Computed values

According to r2SCAN, Co2Ag2Ir3 (Cm, No. 8) (+1.6% biaxial strain in the (001) plane) has a total magnetic moment per atom of 0.83 Bohr magnetons per atom.

According to SCAN, Ca3CoO6 (Fm-3m, No. 225) has a total magnetic moment per atom of 0.30 Bohr magnetons per atom.

According to SOGGA, oxygen (P42/mnm, No. 136) (at 4 GPa) has a total magnetic moment per atom of 1.00 Bohr magnetons per atom.

At the rev-vdW-DF2 level, MnRhCl6 (C2, No. 5) (spins parallel) shows a total magnetic moment per atom of 0.50 Bohr magnetons per atom.

According to PBEsol, Mn2CoInN (P4/mmm) (-1% biaxial strain in the (001) plane) has a total magnetic moment per atom of 0.67 Bohr magnetons per atom.

At the PBEsol level, RbCuFeTe2 (I-4m2, No. 119) (remark: not the ground state) shows a total magnetic moment per atom of 0.71 Bohr magnetons per atom.

According to PBEsol, YFe4Cu3O12 (Im-3) (spins parallel) (remark: doubtful) has a total magnetic moment per atom of 0.34 Bohr magnetons per atom.

At the PBEsol level, Sr2FeTaO6 (P4/mmm, No. 123) (+3% biaxial strain in the (001) plane) shows a total magnetic moment per atom of 0.37 Bohr magnetons per atom.

At the r2SCAN level, Gd2YMn4Sn4 (Immm, No. 71) (remark: not the ground state) shows a total magnetic moment per atom of 2.67 Bohr magnetons per atom.

At the PBEsol+SOC level, Nb6GaCo (Pm-3) shows a total magnetic moment per atom of 0.08 Bohr magnetons per atom.

At the GAM level, Co3CuAl3 (R3m, No. 160) (+3% uniaxial strain along [0001]) shows a total magnetic moment per atom of 0.60 Bohr magnetons per atom.

According to AM05+U, gadolinium dicarbide (C2/c, No. 15) has a total magnetic moment per atom of 2.35 Bohr magnetons per atom.

According to AM05, Mn4FeRu3Ni4Ga4 (P-43m, No. 215) has a total magnetic moment per atom of 1.01 Bohr magnetons per atom.

According to OFR2, MnPt9Au2 (P4/mmm) (-0.75% biaxial strain in the (100) plane) has a total magnetic moment per atom of 0.38 Bohr magnetons per atom.

According to LDA, Sr2CoPd3Ga4 (P-4m2, No. 115) has a total magnetic moment per atom of 0.00 Bohr magnetons per atom.

At the PBEsol level, gallium ferrite (P63/mmc, No. 194) (spins up-down-up-down) shows a total magnetic moment per atom of 0.00 Bohr magnetons per atom. As measured, FeGaO3 (orthorhombic Pc2_1n, Pna21) has a saturation moment per atom of 0.09 μB (ceramic, 5 K, vibrating sample magnetometry).

According to HSE06, Y2TiPd6 (P6/mmm) (remark: doubtful) has a total magnetic moment per atom of 0.14 Bohr magnetons per atom.

At the SOGGA level, rock salt cobalt monoxide (+1.6% biaxial strain in the (110) plane, other dimensions held) (remark: not the ground state) shows a total magnetic moment per atom of 1.42 Bohr magnetons per atom.

At the LDA level, Co4CuNiAl2 (Cmmm) shows a total magnetic moment per atom of 0.59 Bohr magnetons per atom.

According to HSE06, TiAg (Pm-3m, No. 221) (remark: doubtful) has a total magnetic moment per atom of 0.72 Bohr magnetons per atom.

At the EV93 level, Sc3Fe2Co6Ni (R-3m, No. 166) shows a total magnetic moment per atom of 0.94 Bohr magnetons per atom.

At the BEEF-vdW level, Cu3Co5 (Pmm2) (on the lattice of Rh3Co5) shows a total magnetic moment per atom of 1.06 Bohr magnetons per atom.

According to PBEsol, CrIr5 (Cmmm) (spins up-up-down) has a total magnetic moment per atom of 0.00 Bohr magnetons per atom.

According to LDA, V3NiN (Pm-3m, No. 221) (on the lattice of V3PtN) has a total magnetic moment per atom of 0.00 Bohr magnetons per atom.

According to LDA, Cr2SbTe6 (P-31m, No. 162) has a total magnetic moment per atom of 0.49 Bohr magnetons per atom.

At the optB88-vdW level, Mn2AlB2 MAB phase (Cmmm) shows a total magnetic moment per atom of 0.12 Bohr magnetons per atom.

At the AK13 level, Ba6Ni5O15 (R32, No. 155) (+1% biaxial strain in the (10-10) plane) shows a total magnetic moment per atom of 0.08 Bohr magnetons per atom.

According to r2SCAN, Rh2Pd7 (Fmmm, No. 69) (remark: doubtful) has a total magnetic moment per atom of 0.68 Bohr magnetons per atom.

At the N12 level, neptunium tribromide (P63/m, No. 176) shows a total magnetic moment per atom of 1.00 Bohr magnetons per atom.

At the HSE06 level, Pb3Sc2Cr2As2O5 (I4/mmm) shows a total magnetic moment per atom of 0.00 Bohr magnetons per atom.

At the HSE06 level, Cu2MnSiSe4 (Pmn21) shows a total magnetic moment per atom of 0.62 Bohr magnetons per atom.

At the PBEsol level, BaOsF6 (R-3m, No. 166) (at 2.5 GPa) shows a total magnetic moment per atom of 0.25 Bohr magnetons per atom.